Calculated properties

formula & space group & case & method & cell volume per atom [A^3/atom] & measured \\
\hline
rutile hafnium(IV) oxide & No. 136 & - & rev-vdW-DF2 & 12 & HfO2 (P21/c): volume = 11.53 Å³/atom (diffraction) \\
21R-carborundum & No. 160 & -1.6% biaxial strain parallel to (0001) & Vashishta (force field) & 10 & unstrained SiC (P3m1): volume = 10.35 Å³/atom (diffraction) \\
RbH$_{8}$InN$_{4}$ & No. 85 & - & SevenNet-l3i5+D3(BJ) (machine-learned potential) & 11 & - \\
rutile tungsten(IV) oxide & - & -1.2% biaxial strain parallel to (001) & DFT-PBE & 11 & unstrained WO2 (P21/c): volume = 11.09 Å³/atom (diffraction) \\
Ge$_{3}$Si & No. 186 & - & PET-OMat-S (machine-learned potential) & 23 & - \\
Li$_{2}$C$_{3}$ & No. 12 & - & PBE+D3(BJ) & 9 & - \\
NiCoSi$_{2}$ & No. 31 & +2% biaxial strain parallel to (100) & PET-OMat-S (machine-learned potential) & 12 & - \\
Ni$_{3}$PtSi$_{4}$ & No. 4 & under uniaxial strain of +3% in the [001] direction & DFT-PBE & 13 & - \\